First-principles data

LDA gives Al3As2Sb (space group I-4m2) a bulk modulus B0 of 67 GPa.

PBE+D3 predicts that ordered InAs0.5Sb0.5 (space group P-4m2) has a bulk modulus B0 of 45 GPa.

rigid-ion Morse (force field) gives ordered Ba0.5Ca0.5TiO3 (space group Cmcm) (remark: doubtful) a bulk modulus B0 of 169 GPa.

PBE predicts that MgCd2SSe2 (space group Imm2) has a bulk modulus B0 of 48 GPa.

PET-OMat-S (machine-learned potential) predicts that Pd2Si (space group Fm-3m) has a bulk modulus B0 of 157 GPa.

PBEsol gives ordered Al0.5In0.5GaO3 (space group P-3m1) a bulk modulus B0 of 197 GPa.

As measured, MgO (periclase, Fm-3m) has a bulk modulus of 163 GPa. PBEsol+U predicts that MgO (space group F-43m) has a bulk modulus B0 of 120 GPa.

PET-MAD-S 1.6 (machine-learned potential) predicts that MgZnHgTe3 (space group C222_1) has a bulk modulus B0 of 41 GPa.

MACE-MPA-0 (machine-learned potential) gives Y2Sc2GaN5 (space group R3m) a bulk modulus B0 of 178 GPa.

PBE+D3(BJ) gives CuBiO2 (space group P4mm) a bulk modulus B0 of 69 GPa.

As measured, VN (Fm-3m) has a bulk modulus of 267.7 GPa (film, from elastic constants measured by line-focus acoustic microscopy). PBEsol predicts that VN (space group Fm-3m) has a bulk modulus B0 of 346 GPa.

PBE predicts that GeSi3 (space group P3m1) has a bulk modulus B0 of 82 GPa.

PET-OMAD-S (machine-learned potential) predicts that Hf2CuZnSi4 (space group P-4m2) has a bulk modulus B0 of 129 GPa.

Stillinger-Weber (force field) predicts that Hg5ZnSSe5 (space group Pm) has a bulk modulus B0 of 57 GPa.

SevenNet-l3i5+D3(BJ) (machine-learned potential) gives Mg3Cd3S4Se2 (space group Cm) a bulk modulus B0 of 74 GPa.

MACE-MPA-0 (machine-learned potential) predicts that Mn2CoNiSb2 (space group R3m) has a bulk modulus B0 of 109 GPa.

PET-OMat-S (machine-learned potential) predicts that ordered In0.5Sc0.5N (space group R3m) has a bulk modulus B0 of 127 GPa.

Experiment gives CaTiO3 (Pnma) a bulk modulus of 176 GPa. r2SCAN predicts that cubic perovskite CaTiO3 has a bulk modulus B0 of 195 GPa.

PET-OMAD-S (machine-learned potential) predicts that Pb2ZnSeTe2 (space group P3m1) (at 3 GPa) has a bulk modulus B0 of 62 GPa.

PET-OMat-S (machine-learned potential) gives ordered Mg0.75Hg0.25 (space group Pm-3m) a bulk modulus B0 of 42 GPa.

PET-OMat-S (machine-learned potential) gives Ti5CN4 (space group C2/m) a bulk modulus B0 of 267 GPa.

As measured, InSe (Fm-3m) has a bulk modulus of 51.2 GPa (rock-salt, high-pressure phase, extrapolated to zero pressure, powder XRD). PET-MAD-S 1.6 (machine-learned potential) gives rock-salt InSe a bulk modulus B0 of 52 GPa.

LDA predicts that ordered Ge1.5Si1.5N4 (space group C2) has a bulk modulus B0 of 239 GPa.

PET-MAD-S 1.6 (machine-learned potential) predicts that Na6SnWO8 (space group P2) has a bulk modulus B0 of 71 GPa.